Simulation summary

With DFT (PBEsol), we obtain for monoclinic Sr2LaYAg2Se6 (space group Cm, no. 8) (at the lattice parameters of Sr2YLuAg2Se6) (remark: without LO-TO splitting) a highest zone-center phonon of 207 cm-1.
Calculations on trigonal Cd2Al2Se3Te2 (space group P-3m1, no. 164) with PET-OMAD-S+D3(BJ) (machine-learned potential) (remark: without LO-TO splitting) yield a highest zone-center phonon of 458 cm-1.
With PET-OMat-S (machine-learned potential), we obtain for orthorhombic Mg2STe (space group Pmn21, no. 31) (P = 1.5 GPa) (remark: without LO-TO splitting) a highest zone-center phonon of 339 cm-1.
With PET-OMat-S (machine-learned potential), we obtain for cubic LiTaIrGa intermetallic (space group F-43m, no. 216) (remark: without LO-TO splitting) a highest zone-center phonon of 418 cm-1.
Calculations on SrSnO3 (space group Cmcm) (+1.6% uniaxial strain along [100]) with r2SCAN meta-GGA (remark: without LO-TO splitting) yield a highest zone-center phonon of 677 cm-1.
With GFN1-xTB (tight binding), we obtain for rhombohedral tin silicide (Sn3Si2) (space group R-3m, no. 166) (remark: without LO-TO splitting) a highest zone-center phonon of 477 cm-1.
With DFT (PBEsol), we obtain for monoclinic Y2ScPt6Pd3 intermetallic (space group C2/m, no. 12) (+1.5% (010) biaxial strain) (remark: without LO-TO splitting) a highest zone-center phonon of 212 cm-1.
Calculations on orthorhombic Ag2HgSiO4 (space group Pmn21, no. 31) with DFT (PBEsol) (remark: without LO-TO splitting) yield a highest zone-center phonon of 851 cm-1.
With r2SCAN+rVV10, we obtain for monoclinic niobium tungsten sulfide (NbWS4) (space group P2/m, no. 10) (remark: without LO-TO splitting) a highest zone-center phonon of 410 cm-1.
With r2SCAN meta-GGA, we obtain for tetragonal AgIn3Sb2Te2 (space group P-4m2, no. 115) (+2% (001) biaxial strain) (remark: without LO-TO splitting) a highest zone-center phonon of 174 cm-1.
With r2SCAN meta-GGA, we obtain for Ga6AlAsSb6 (space group Imm2) (-1% uniaxial strain along [100]) (remark: without LO-TO splitting) a highest zone-center phonon of 329 cm-1.
Calculations on Zr6PtAg (space group Pm-3) with EAM (force field) (remark: without LO-TO splitting) yield a highest zone-center phonon of 290 cm-1.
Calculations on tetragonal magnesium chromium oxide (MgCrO2) (space group P4/mmm, no. 123) with MACE-MPA-0 (machine-learned potential) (remark: not the ground state; without LO-TO splitting) yield a highest zone-center phonon of 499 cm-1.
With r2SCAN meta-GGA, we obtain for rhombohedral LN (space group R3c, no. 161) ((11-20)-plane biaxial strain: +1%, cell clamped out of plane) (remark: without LO-TO splitting) a highest zone-center phonon of 882 cm-1. When unstrained LiNbO3 (R-3) is measured, the highest zone-centre phonon is 738 cm⁻¹ (powder, Raman scattering).
With MACE-MPA-0 (machine-learned potential), we obtain for tetragonal rhodium palladium nickel germanide (RhPdNi2Ge2) (space group P4mm, no. 99) (remark: without LO-TO splitting) a highest zone-center phonon of 269 cm-1.
Calculations on zinc-blende SiGe (space group F-43m) (+2.25% uniaxial strain along [110]) with HSE06 hybrid DFT (remark: without LO-TO splitting) yield a highest zone-center phonon of 421 cm-1. When Si0.5Ge0.5 (diamond-type random alloy, Fd-3m) is measured, the highest zone-centre phonon is 490 cm⁻¹ (film, 300 K, Raman scattering).
With SevenNet-0 (machine-learned potential), we obtain for trigonal Nb2C (niobium subcarbide) (space group P-3m1, no. 164) (+2.4% (10-10) biaxial strain) (remark: without LO-TO splitting) a highest zone-center phonon of 528 cm-1.
Calculations on Nb3Pd (space group Pm-3n) with DFT (PBEsol) (remark: without LO-TO splitting) yield a highest zone-center phonon of 241 cm-1.
Calculations on tetragonal Sr4GeSe5 (space group I4, no. 79) (at the lattice parameters of Ca4GeSe5) with HSE06 hybrid DFT (remark: without LO-TO splitting) yield a highest zone-center phonon of 203 cm-1.
Calculations on kesterite-type CZTSe (shear strain of +1.5% between the [110] and [001] directions) with r2SCAN meta-GGA (remark: without LO-TO splitting) yield a highest zone-center phonon of 226 cm-1. Measurements on unstrained Cu2ZnSnSe4 (I-4) find a highest zone-centre phonon of 236 cm⁻¹ (powder, Raman).
Calculations on rhombohedral lanthanum gold oxide (LaAuO2) (space group R-3m, no. 166) (+0.5% (0001) biaxial strain) with HSE06 hybrid DFT (remark: without LO-TO splitting) yield a highest zone-center phonon of 640 cm-1.
With PET-OMat-S+D3(BJ) (machine-learned potential), we obtain for trigonal lanthanum silver cadmium antimonide (LaAgCdSb2) (space group P3m1, no. 156) (P = 3 GPa) (remark: without LO-TO splitting) a highest zone-center phonon of 158 cm-1.
Calculations on trigonal silver sodium copper selenide (AgNaCu2Se2) (space group P-3m1, no. 164) with PET-OMat-S (machine-learned potential) (remark: without LO-TO splitting) yield a highest zone-center phonon of 176 cm-1.
With r2SCAN meta-GGA, we obtain for trigonal zirconium hafnium niobium nitride (ZrHfNbN3) (space group P3m1, no. 156) (-0.75% (0001) biaxial strain) (remark: without LO-TO splitting) a highest zone-center phonon of 541 cm-1.
Calculations on Be4ZrTi (space group Immm) (-0.5% biaxial strain in the (001) plane) with PET-MAD-S 1.6 (machine-learned potential) (remark: without LO-TO splitting) yield a highest zone-center phonon of 608 cm-1.
With PET-OMat-S (machine-learned potential), we obtain for tetragonal vanadium thallium fluoride (VTl2F4) (space group I4/mmm, no. 139) (+0.8% (001) biaxial strain) (remark: without LO-TO splitting) a highest zone-center phonon of 412 cm-1.
Calculations on tetragonal La5Ag intermetallic (space group P4/mmm, no. 123) (+3% (110) biaxial strain) with HSE12s (remark: without LO-TO splitting) yield a highest zone-center phonon of 95 cm-1.
With r2SCAN meta-GGA, we obtain for orthorhombic lanthanum palladium silicide (La2PdSi3) (space group Pmm2, no. 25) (+2% (001) biaxial strain) (remark: without LO-TO splitting) a highest zone-center phonon of 394 cm-1.
Calculations on Sn5Si2C (space group P3m1) with GFN1-xTB (tight binding) (remark: without LO-TO splitting) yield a highest zone-center phonon of 811 cm-1.
With r2SCAN meta-GGA, we obtain for hexagonal Ba2Zn2SiPb (space group P-6m2, no. 187) (remark: without LO-TO splitting) a highest zone-center phonon of 214 cm-1.
With r2SCAN meta-GGA, we obtain for trigonal SrVAsO6 (space group P312, no. 149) (remark: without LO-TO splitting) a highest zone-center phonon of 736 cm-1.
Calculations on tetragonal lanthanum gold arsenide (LaAuAs) (space group I41md, no. 109) with HSE06 hybrid DFT (remark: without LO-TO splitting) yield a highest zone-center phonon of 214 cm-1.